{"formula": "Al₂AsSb", "sg": "P4̄m2, #115", "case": "keeping the Al₂PSb lattice", "xc": "HSE06", "calculated Eg^dir [eV]": 1.371}
{"formula": "Cs₄HfPbCl₁₂", "sg": "R3̄m, #166", "xc": "PBE", "calculated Eg^dir [eV]": 1.695}
{"formula": "Al₅GaN₆", "sg": "P4/mmm, #123", "xc": "LDA", "calculated Eg^dir [eV]": 3.357}
{"formula": "GeSiO₄", "sg": "F4̄3m, #216", "case": "keeping the HfSiO₄ lattice", "xc": "GW (G0W0@PBE)", "calculated Eg^dir [eV]": 3.740}
{"formula": "Ge₂Bi₂Te₅", "sg": "Cm, #8", "xc": "LDA", "remark": "doubtful: the gap is so narrow that the bands may be crossed or inverted", "calculated Eg^dir [eV]": 0.225}
{"formula": "WMoSe4", "sg": "P-6m2", "xc": "HSE06@PBE", "calculated Eg^dir [eV]": 1.930, "experiment": "WMoSe4 (alloy, P63/mmc): smallest direct gap 1.6 eV (80 K, reflectance)"}
{"formula": "Sr₃ReH₇", "sg": "P6₃/mmc, #194", "xc": "HSE06@PBE", "calculated Eg^dir [eV]": 1.848}
{"formula": "Al₂O₃", "sg": "R3m, #160", "case": "(0001)-plane biaxial strain: +1.5%, cell clamped out of plane", "xc": "GW (G0W0@PBE)", "calculated Eg^dir [eV]": 6.300, "experiment": "unstrained Al2O3 (sapphire, R-3c): band gap 9.0 eV"}